Calculated properties

According to GFN1-xTB (tight binding), ordered Sn0.3Si0.7 (I-4m2) (ε_[110] = +1.5%, uniaxial) has a volume of 25.1 Å³/atom.
According to PBEsol+D3(BJ), tetragonal GeP (I4mm) has a volume of 16.9 Å³/atom. In the lab, GeP (C2/m) shows a volume of 20.75 Å³/atom (90 K, diffraction).
According to r2SCAN+D3(BJ), black phosphorus (Cmce) (ε_[100] = -1.5%, uniaxial) has a volume of 19.4 Å³/atom. As measured, unstrained P (Cmce) has a volume of 19.03 Å³/atom (293 K, diffraction).
At the rVV10 level, titanium monofluoride (R-3m) (under 3 GPa pressure) shows a volume of 12.8 Å³/atom.
At the hybrid DFT (HSE06) level, KCaBN2 (I-4m2) shows a volume of 20.7 Å³/atom.
At the DFT (r2SCAN) level, MgCdSi2S6 (R3) shows a volume of 18.4 Å³/atom.
At the hybrid DFT (HSE06) level, the Ta-Pt compound Ta5Pt (P2/m) shows a volume of 17.4 Å³/atom.
At the GFN1-xTB (tight binding) level, Ga4Al2As5Sb (P3m1) shows a volume of 23.9 Å³/atom.
At the PET-OMAD-S+D3(BJ) (machine-learned potential) level, InSbS3 (Pmn2_1) shows a volume of 22.1 Å³/atom.
At the PET-OMAD-S (machine-learned potential) level, cadmium mercury zinc selenide (Cd2HgZnSe4) (Amm2) shows a volume of 26.8 Å³/atom.
At the r2SCAN+rVV10 level, MoSeTe (P3m1) shows a volume of 23.0 Å³/atom.
At the r2SCAN+SOC level, copper gallium tungsten oxide (CuGaW2O6) (R3) ((0001) biaxial strain, ε = +1.6%) shows a volume of 10.6 Å³/atom.
At the WC level, Pb2Zn2S3Te (P3m1) shows a volume of 27.9 Å³/atom.
At the hybrid DFT (HSE06) level, the Y-Ag-Au-In compound Y2AgAu3In2 (P-4m2) shows a volume of 21.1 Å³/atom.
At the SG4 level, Ir3Ni3Ge2Si (P-62m) shows a volume of 12.6 Å³/atom.
At the r2SCAN+rVV10 level, tin rhenium sulfide (SnReS4) (Cm) shows a volume of 20.4 Å³/atom.
At the optB88-vdW level, the Ir-Ga-Al compound Ir3Ga2Al (P4/mmm) shows a volume of 14.4 Å³/atom.
At the DFT (r2SCAN) level, HgZnCd2Te4 (Pmm2) shows a volume of 33.5 Å³/atom.
At the r2SCAN+SOC level, Ba2HfTiRh2As4 (C222) shows a volume of 22.9 Å³/atom.
According to DFT-PBEsol, ordered In0.5Al0.5P (P3m1) has a volume of 22.8 Å³/atom.
At the r2SCAN+D3(BJ) level, MgCdO2 (R3m) shows a volume of 13.8 Å³/atom.
According to N12, Cs2SiCl5I (I4mm) has a volume of 33.9 Å³/atom.
At the rVV10 level, Si2Te (Cmcm) (at 2 GPa) shows a volume of 25.3 Å³/atom.
According to SG4, the Nb-Ru compound Nb5Ru (Cmmm) has a volume of 16.7 Å³/atom.
At the MS1 level, lithium titanium rhodium germanide (LiTiRhGe) (F-43m) shows a volume of 13.5 Å³/atom.
According to DFT-PBEsol, cerium oxyselenide (P-3m1) has a volume of 18.5 Å³/atom.
At the r2SCAN+SOC level, the Mg-Hf-Zn-Ga compound MgHfZnGa (Pmmm) shows a volume of 17.3 Å³/atom.
At the r2SCAN+D3(BJ) level, calcium cadmium zinc selenide (CaCd2ZnSe4) (R3m) shows a volume of 28.2 Å³/atom.
According to SCAN+rVV10, HfPbSe3Te (P3m1) ((0001) biaxial strain, ε = +1.6%) has a volume of 28.4 Å³/atom.
According to hybrid DFT (HSE06), Zr2NbCo2 (Immm) has a volume of 16.6 Å³/atom.
At the DFT (r2SCAN) level, ordered In0.75Ga0.25N (P-4m2) shows a volume of 14.5 Å³/atom.
At the PET-OMAD-S+D3(BJ) (machine-learned potential) level, Se5S3 (P1) shows a volume of 23.2 Å³/atom.